Simulation summary

Compound & Symmetry & Method & net magnetization [μB per atom] & measured \\
\hline
Ag5Sc2Cl12 & C2/m & r2SCAN+rVV10 & 0.00 & - \\
PuAgCd & No. 187 & r2SCAN meta-GGA & 0.00 & - \\
Hf2Co7 & Fmmm & r2SCAN meta-GGA & 1.08 & - \\
Rb2Na2PuSe4 & C2/m & r2SCAN+rVV10 & 0.00 & - \\
ThCoAs & No. 164 & r2SCAN meta-GGA & 0.00 & - \\
Tl4Pu3ZrS8 & No. 166 & r2SCAN+rVV10 & 0.00 & - \\
VMoPt4 & No. 47 & r2SCAN meta-GGA & 0.00 & - \\
Co2SeS & No. 3 & r2SCAN+rVV10 & 0.00 & - \\
Ni14IrPt & No. 38 & r2SCAN meta-GGA & 0.69 & - \\
PdPt8 & No. 139 & r2SCAN meta-GGA & 0.32 & - \\
Co5Ru & No. 8 & r2SCAN meta-GGA & 1.58 & - \\
WCo5Pt6 & Cmmm & r2SCAN meta-GGA & 0.25 & - \\
Zr5Co4Pt & P4/mmm & r2SCAN meta-GGA & 0.00 & - \\
Ba3Sr6Mg & No. 11 & r2SCAN meta-GGA & 0.00 & - \\
LiOsF6 & No. 148 & r2SCAN meta-GGA & 0.00 & - \\
EuZn2As2 & No. 164 & r2SCAN meta-GGA & 1.40 & saturation moment per atom = 1.4 μB (trigonal, single crystal, 2 K, VSM magnetization) \\